monoclinic KZrPO5 (space group C2/c, no. 15)
functional: HSE06+BSE
electron–hole binding energy of the lowest direct excitonic state: 1.558 eV
lowest bright exciton energy: 4.532 eV
589 nm refractive index with excitonic contributions included: 1.881

tetragonal Ba2TaSnO6 (space group P4/mmm, no. 123), +1.5% axial strain along [110] at fixed cross-section
functional: HISS
density of electronic states g(E) within roughly 0.2 eV on either side of the Fermi level: 0.081 states/eV per atom
ΔE vs. the undeformed cell: 3.012 meV per atom
uniaxial normal stress (compression negative): 4.191 GPa

tetragonal TiAg5 (space group P4/mmm, no. 123), same cell size and shape as HfAg5
functional: WC
density of electronic states g(E) within roughly 0.2 eV on either side of the Fermi level: 0.606 states/eV per atom
spin polarization around the Fermi energy: 6.09 %
max. atomic spin moment ms: 0.796 Bohr magnetons

tetragonal WO3 (tungsten(VI) oxide) (space group P-421m, no. 113), -0.75% (001) biaxial strain
functional: MACE-MPA-0 (machine-learned potential)
ΔE vs. the undeformed cell: 1.386 meV per atom
mean in-plane stress (negative in compression): -2.613 GPa

monoclinic RuSe2 (ruthenium diselenide) (space group C2/m, no. 12), [001], [010] shear strain component = +1.2%
functional: rVV10
wavenumber of the lowest-lying optical phonon at the Brillouin zone centre (negative if imaginary): 97.36 cm^-1

tetragonal CoRh2Pd (space group I-4m2, no. 119)
functional: rMS-RPBEl
magnetic moment: 0.74 μ_B/atom

tetragonal FeGa3 (iron trigallide) (space group P42/mnm, no. 136)
functional: B3LYP
atomic volume: 16.2 Å³ per atom
lab value: volume 16.07 Å³/atom (diffraction)

TaCu2Al (space group P4/mmm), on the lattice of TaRh2Al
functional: hybrid DFT (HSE06)
calculated E_gap: 0.00 eV